Computed values

Q: What does GGA-PBEsol give for monoclinic cobalt diantimonide?
A: The volume is 19.6 Å³ per atom.

Task: estimate the PBEsol+DMFT result for the tetragonal Rh-Sn compound Rh<sub>8</sub>Sn(0 0 1) surface in #139 (slab thickness = 3.8 Å).
Answer: largest lasting moment of a d shell in the paramagnet 0.305 μB, largest instantaneous moment of a d shell 1.319 μB and mass enhancement of the quasiparticles 1.368

Q: What does r2SCAN+D4 give for orthorhombic ordered Ga<sub>0.5</sub>Al<sub>0.5</sub>P<sub>0.75</sub>Sb<sub>0.25</sub> in #38?
A: The calculated widest gap near the Fermi level is 0.524 eV and the calculated gap between filled and empty levels is 0.524 eV.

Task: estimate the r²SCAN result for Te-site Bi (site 2 of 4) in trigonal TiMo<sub>2</sub>Se<sub>2</sub>Te<sub>4</sub> in #156 (1 in every 16 substituted) (remark: doubtful: the moment doesn't fit the electron count, so bands are partly filled on this k-mesh).
Answer: net spin moment of the cell 1.125 μB and largest spin moment on one atom 0.173 μB

Q: What does TM give for the cubic Be-Cu compound BeCu(1 1 0) surface in #221 (slab thickness = 15.1 Å) (remark: doubtful: the cell isn't fully relaxed)?
A: The surface energy is 2.34 J/m².

Q: What does GGA-PBEsol give for a neutral Ag-on-Ni antisite in Ni3AgIn2 in P-6m2 (36-atom cell)?
A: The density of states within about 0.4 eV of the Fermi level is 0.672 states/eV per atom.

Task: estimate the r²SCAN result for a neutral Pt-on-Ge antisite (site 1 of 3) in tetragonal Sr<sub>2</sub>PtZn<sub>3</sub>Ge<sub>4</sub> (strontium platinum zinc germanide) in #115 (30-atom cell, chemical potentials of the pure elements).
Answer: formation energy -0.87 eV

Task: estimate the r²SCAN result for the orthorhombic Hf-Pd-Cu compound HfPd<sub>2</sub>Cu(1 0 0) surface in #59 (slab thickness = 6.8 Å).
Answer: calculated band gap 0.00 eV

Q: What does r2SCAN+rVV10 give for tetragonal WRu<sub>3</sub>CoSi<sub>5</sub> (tungsten ruthenium cobalt silicide) in #99?
A: The density of states within about 0.2 eV of the Fermi level is 0.452 states/eV per atom.

Task: estimate the r²SCAN result for vanadium on a lattice site (14-fold site) in cubic elemental chromium in #223 (1 in every 32 substituted).
Answer: density of states within about 0.4 eV of the Fermi level 0.692 states/eV per atom

Task: estimate the HSE result for orthorhombic Cr<sub>3</sub>CN in #63 (remark: doubtful: it includes the strain energy of another functional's geometry).
Answer: formation energy 0.43 eV per atom

Task: estimate the GGA-PBEsol result for La-site Ca in tetragonal La-Cu-Zn compound LaCu<sub>2</sub>Zn<sub>4</sub> in #139 (1 in every 4 substituted).
Answer: density of states within about 0.4 eV of the Fermi level 0.301 states/eV per atom

Task: estimate the HSE result for orthorhombic SrCa<sub>2</sub>Te<sub>3</sub> (strontium calcium telluride) in #71.
Answer: volume 34.1 Å³ per atom

Task: estimate the HSE result for Ta-site Ca in rocksalt tantalum(IV) carbide (1 in every 27 substituted).
Answer: density of states within about 0.4 eV of the Fermi level 0.233 states/eV per atom

Task: estimate the GGA-PBEsol result for a neutral Al-on-P antisite (next to 4 In) in In4AlP3As2 in Imm2 (30-atom cell, from the pure elements) (remark: doubtful: it relaxed to a cell whose proportions differ from the given one's by over 8%).
Answer: formation energy 2.63 eV

Task: estimate the rev-vdW-DF2 result for hexagonal Sc-Rh-In compound Sc<sub>3</sub>Rh<sub>2</sub>In<sub>3</sub> in #189.
Answer: density of states within about 0.4 eV of the Fermi level 0.636 states/eV per atom

As measured, Sc2Co3Si (P63/mmc) has a = 4.945, c = 7.91 Å (diffraction).
Task: estimate the r²SCAN result for hexagonal Sc<sub>2</sub>Co<sub>3</sub>Si (scandium cobalt silicide) in #194.
Answer: lattice constant a 4.983 Å and lattice constant c 7.415 Å

Task: estimate the EAM (force field) result for tetragonal Pt-Pd compound Pt<sub>3</sub>Pd<sub>2</sub> in #139.
Answer: volume 14.8 Å³ per atom

Q: What does HSE give for the trigonal InGeO<sub>3</sub>(10-10) surface in #162 (slab thickness = 4.6 Å)?
A: The ionization potential is 6.03 eV.

Task: estimate the GGA-PBEsol result for Al-site Si (14-fold site) in cubic Fe-Al compound FeAl<sub>2</sub> in #227 (1 in every 16 substituted).
Answer: spin polarisation near the Fermi level -0.79 %

Task: estimate the vdW-DF-C09 result for a neutral Ca-on-Bi antisite in CaIn2Bi in P4/mmm (32-atom cell).
Answer: density of states within about 0.4 eV of the Fermi level 0.459 states/eV per atom

Task: estimate the LAK result for Te substituting for S (site 3 of 8) in Cd5Hg3S8 in P3m1 (1 in 24).
Answer: calculated gap between filled and empty levels 0.670 eV

Task: estimate the r²SCAN result for the (100) surface of LaRhAsO in P4/nmm (8.2 Å film).
Answer: mean distance to the nearest neighbour 2.338 Å, distance between the film's outermost nuclei 6.339 Å and shortest distance between two atoms 2.292 Å

Q: What does HSE give for InAl3As2Sb2 in Cmm2 (remark: doubtful: it includes the strain energy of another functional's geometry)?
A: The formation energy is -0.38 eV per atom.

Q: What does MACE-MPA-0+D3(BJ) (machine-learned potential) give for InAlGa2P3Sb in Pm?
A: The formation energy is -0.25 eV per atom.

Q: What does TASK give for Al-site Ga (site 2 of 4) in monoclinic Sc-Hf-Al compound ScHf<sub>3</sub>Al<sub>8</sub> in #8 (1 in every 24 substituted)?
A: The density of states within about 0.4 eV of the Fermi level is 0.295 states/eV per atom.

Q: What does HSEsol+SOC give for the (001) surface of HfNbAg in P4/nmm (9.6 Å film)?
A: The work function is 3.99 eV.

Task: estimate the PET-OMat-S (machine-learned potential) result for a neutral vacancy on the Al sublattice (site 2 of 4) in orthorhombic ordered In<sub>0.2</sub>Al<sub>0.8</sub>P<sub>0.8</sub>As<sub>0.2</sub> in #44 (30-atom cell, chemical potentials of the pure elements).
Answer: formation energy 4.05 eV

Q: What does r²SCAN give for the cubic V-Cr-Fe compound VCrFe<sub>2</sub>(1 1 0) surface in #216 (slab thickness = 8.0 Å) (remark: doubtful)?
A: The density of states within about 0.2 eV of the Fermi level is 1.017 states/eV per atom, the spin polarisation near the Fermi level is 12.24 % and the largest spin moment on one atom is 2.524 μB.

Q: What does AM05 give for P substituting for O in Ba3SiO in Imma (1 in 6)?
A: The substitution energy is 4.59 eV.

Task: estimate the HSE result for the cubic Ta-Pt-Cu-Zn compound TaPtCuZn(1 1 0) surface in #216 (slab thickness = 4.3 Å) (remark: doubtful: it includes the strain energy of another functional's geometry).
Answer: surface energy 1.85 J/m²

Task: estimate the r²SCAN result for a barium dopant on a potassium site (site 1 of 2) in RbK2BiI6 in #146 (1 of 8 replaced).
Answer: net spin moment of the cell 1 μB and largest spin moment on one atom 0.169 μB